Calculated properties

compound  symmetry  system  theory  remark  result  experiment
vacancy-ordered double perovskite Rb2SeBr6  Fm-3m  -  PBEsol  -  formation energy per atom -1.09 eV per atom  -
SnMg2O4  C2/m, #12  +1.5% uniaxial strain along [100], other dimensions held  r²SCAN  -  hole conductivity effective mass (directional harmonic mean) 2.203 m0; strain energy E_s 1.387 meV per atom; longitudinal stress in uniaxial tension (+) or compression (−) 3.088 GPa  -
NiCuO2  C2/m, #12  -  PBEsol  -  N(E) within ~0.4 eV of E_F 0.530 states/eV per atom; largest atomic spin magnetic moment 0.665 μB  -
VCrFe  P4/nmm  -  PBEsol  -  net spin moment 0.46 μB per atom  -
MoNb3Se2Te6  P3m1, #156  -1.5% uniaxial strain along [1-100]  r2SCAN+rVV10  -  average volume per atom 25.4 Å3/atom  -
CdMg5S2Se4  P1, #1  -  PBEsol  -  CBM effective mass 0.19 m0  -
L12 GaFe3  -  spins up-up-down  PBEsol+SOC  -  net spin moment 0.45 μB per atom  -
C10H10O4S2  P-1  at 8 GPa  optB88-vdW  -  theoretical minimum direct band gap 2.813 eV  -
Ni6PtPd  P-6m2, #187  spins ferromagnetic  LDA  -  N(E) within ~0.2 eV of E_F 1.869 states/eV per atom; spin polarization P close to the Fermi level -78.38 %; largest atomic spin magnetic moment 0.715 μB  -
Ti3Pt2NiGe3  P3m1  -  PET-OMat-S+D3(BJ) (machine-learned potential)  without LO-TO splitting  highest-frequency Γ mode without LO–TO splitting 324 1/cm  -
Al3CuRu2  P4/mmm, #123  -  SCAN  -  N(E) within ~0.2 eV of E_F 0.279 states/eV per atom  -
Ti3NbW2Ag2  Pmm2  at 3 GPa  r²SCAN  -  average volume per atom 16.4 Å3/atom  -
Al2Ga3AsNP3  C222_1, #20  +1.5% biaxial strain in the (001) plane  N12  -  theoretical band gap 1.17 eV  -
GaZnPdPt  P4mm, #99  -  LDA  -  theoretical band gap 0.00 eV  -
PbZn3Se2Te2  Pmm2  on the lattice of CdZn3Se2Te2  HSE06  -  theoretical band gap 1.36 eV  -
RuLa2LiO6  P2_1/c, #14  +1% uniaxial strain along [100]  r²SCAN  -  average volume per atom 12.3 Å3/atom  unstrained RuLa2LiO6 (P21/c): volume = 12.20 Å³/atom (diffraction)
Li2CN2  I4/mmm, #139  -  TPSS  -  hole conductivity effective mass (directional harmonic mean) 1.134 m0  -
Cd6PbS3Se4  R3m, #160  -  r²SCAN  -  average volume per atom 22.7 Å3/atom  -
NbWTiC3  P3m1, #156  -  mBEEF  -  average volume per atom 10.4 Å3/atom  -
Ga4SeS3  Pm  -  r2SCAN+D3(BJ)  -  ΔE relative to the Cm configuration -0.077 meV per atom  -
C6H3I3  P212121  -  r²SCAN  doubtful  hole conductivity effective mass (directional harmonic mean) 1.916 m0  -
Rb2KAg3Sb2  R-3m  -  HLE16  doubtful  CBM effective mass 0.30 m0  -
PdBa2Se  R-3m, #166  -  LDA  doubtful  CBM effective mass 0.22 m0  -
Bi4Cu3Mg3  P-43m, #215  -  PET-OMat-S (machine-learned potential)  without LO-TO splitting  highest-frequency Γ mode without LO–TO splitting 183 1/cm  -
PbIn2HgI3Cl  P1, #1  Cm order with 37% unlike pairs  PBEsol  -  E_rel (reference: Cm ordering, 42% unlike pairs) 11.09 meV per atom  -
double perovskite TaLa2NaO6  -  -1.5% biaxial strain in the (001) plane  PET-OMAD-S (machine-learned potential)  -  average volume per atom 13.9 Å3/atom  -
CsTlIn2Cl4  P2/m  on the lattice of RbTlIn2Cl4  PBEsol  -  B_0 26 GPa  -
Al4PtRu3  R-3m, #166  +1.5% biaxial strain in the (0001) plane  SCAN  doubtful: the average over energy may be far from the value at the Fermi level itself, and can even change the other way  N(E) within ~0.2 eV of E_F 0.317 states/eV per atom  -
AuIF6  Fm-3m  -  optB88-vdW  -  average volume per atom 22.2 Å3/atom  -
BaGeF  R-3m  -  r2SCAN+D3(BJ)  doubtful: it includes the strain energy of another functional's geometry  formation energy per atom -2.35 eV per atom  -
PtCo7  P-6m2, #187  -  MACE-MPA-0 (machine-learned potential)  -  average volume per atom 11.6 Å3/atom  -
C7H5Br2NO2  P-1, #2  at 2 GPa  HSE06+D3(BJ)  -  theoretical band gap 3.61 eV  -